rVV10 run on WSi (P4/nmm, tetragonal) finished: atomic volume = 14.5 Å³ per atom
r²SCAN+D3(BJ) run on orthorhombic Sb2Se3 (Pnma) finished: atomic volume = 27.6 Å³ per atom; vs measured: volume 27.09 Å³/atom (diffraction)